First-principles data

PET-OMat-S (machine-learned potential) run on La2IrIn8 in P4/mmm finished: formation energy from the elements = -0.45 eV atom⁻¹
GGA-PBE run on LaCuOS in P4/nmm finished: D_calc = 6.084 g/cc, average nearest-neighbor distance ⟨dNN⟩ = 2.394 Å, unit-cell edge length a = 3.997 Å, unit-cell edge length c = 8.559 Å, average nearest-neighbor distance at the 8-coordinate Cu site = 2.623 Å [lab value: density = 6.14 g/cm³ (measured density), a = 3.994, c = 8.521 Å]
GGA-PBEsol run on NaLiAg2In4S8 in C2, +3% biaxial strain in the (001) plane finished: distance from indium to the furthest atom in its first coordination sphere = 2.517 Å, (001) out-of-plane strain = -2.929 %
RPBE run on Ta2W3 in Fmmm, +2% uniaxial strain along [100] finished: near-Fermi-level density of states (DOS, window half-width ≈ 0.2 eV) = 0.584 states/eV per atom
GGA-PBEsol run on CrNiTe2 in P-3m1, #164, under uniaxial strain of -3% in the [11-20] direction finished: average transverse strain = 1.037 %
PET-OMat-S (machine-learned potential) run on Mg2MoB6 in P6/mmm, #191 (remark: without LO-TO splitting) finished: maximum zone-center phonon frequency (no LO-TO splitting) = 836 cm^-1
GGA-PBE run on InGaSe2 in P4/mmm, #123 finished: lowest zone-center optical phonon frequency (negative if imaginary) = 49.83 cm^-1
GGA-PBE run on GaAl2N2P in P21 finished: volume per atom = 13.6 Å³/atom
rev-vdW-DF2 run on CaTiO3 in R-3, #148 (remark: doubtful) finished: harmonic mean of the directional hole effective masses = 2.132 m_0
r²SCAN run on TiSi in Cmmm, #65, under biaxial strain of +4.5% in the (010) plane finished: near-Fermi-level density of states (DOS, window half-width ≈ 0.2 eV) = 0.454 states/eV per atom
LDA run on RuNi in R-3m, #166 finished: volume per atom = 11.7 Å³/atom
PW91 run on Sn4CuAu3 in P-3m1, #164, under biaxial strain of +1% in the (0001) plane finished: calculated energy band gap = 0.00 eV